crystal, space group, case, method, result, measured
rock-salt NaCl, Fm-3m, at 4 GPa, DFT (r2SCAN), unit-cell parameter a 5.384 Å; crystallographic density D_x 2.487 g/cm³; ⟨d_NN⟩ 2.692 Å; shortest center-to-vertex distance in the Na coordination polyhedron 2.692 Å; distance from Na to its farthest first-shell neighbor 2.692 Å; ΔV/V_0 -10.45 %, "NaCl (face-centred cubic, Fm-3m) at ambient pressure: density 2.16 g/cm³; NaCl (rock salt, Fm-3m) at ambient pressure: a = 5.628 Å (native rock salt, trace KCl)"
trigonal cadmium zinc sulfide CdZnS₂, No. 156, -, DFT-PBEsol, unit-cell parameter a 3.932 Å; unit cell dimension c 13.04 Å; crystallographic density D_x 4.603 g/cm³; ⟨d_NN⟩ 2.386 Å; shortest center-to-vertex distance in the Cd coordination polyhedron 2.477 Å; distance from Cd to its farthest first-shell neighbor 2.507 Å, -
tetragonal manganese copper arsenide Mn₃CuAs₂, No. 99, +1.2% axial strain in the [110] direction, DFT-PBEsol, unit-cell parameter a 3.676 Å; unit cell dimension c 5.931 Å; crystallographic density D_x 7.838 g/cm³; ⟨d_NN⟩ 2.410 Å; shortest center-to-vertex distance in the As coordination polyhedron 2.398 Å; distance from As to its farthest first-shell neighbor 2.648 Å, -
trigonal cadmium mercury zinc sulfide CdHgZn₂S₄, No. 156, -, DFT-PBE, unit-cell parameter a 4.015 Å; unit cell dimension c 13.33 Å; crystallographic density D_x 5.105 g/cm³; ⟨d_NN⟩ 2.434 Å; shortest center-to-vertex distance in the Zn coordination polyhedron 2.349 Å; distance from Zn to its farthest first-shell neighbor 2.426 Å, -
trigonal Mo3 Re1 S5 Se3, No. 156, -, PBE+D3(BJ), unit-cell parameter a 3.211 Å; unit cell dimension c 24.43 Å; crystallographic density D_x 6.633 g/cm³; ⟨d_NN⟩ 2.440 Å; shortest center-to-vertex distance in the Re coordination polyhedron 2.388 Å; distance from Re to its farthest first-shell neighbor 2.390 Å, -
monoclinic lithium vanadium gallium arsenide Li₃VGa₂As₃, No. 15, -, DFT-PBE, unit-cell parameter a 13.77 Å; lattice parameter b 6.235 Å; unit cell dimension c 8.629 Å; β angle of the conventional unit cell 112.9 deg, -
antiperovskite La₃InN, No. 221, -, DFT-PBEsol, unit-cell parameter a 5.064 Å; crystallographic density D_x 6.977 g/cm³; ⟨d_NN⟩ 2.742 Å; shortest center-to-vertex distance in the In coordination polyhedron 3.581 Å; distance from In to its farthest first-shell neighbor 3.581 Å, "a = 5.128 Å, density 6.821 g/cm³ (cubic, calculated from X-ray lattice parameter)"
rhombohedral calcium cobalt oxide CaCo₄O₈, No. 166, -, DFT-PBE, unit-cell parameter a 5.665 Å; unit cell dimension c 16.44 Å; crystallographic density D_x 4.402 g/cm³; ⟨d_NN⟩ 1.936 Å, -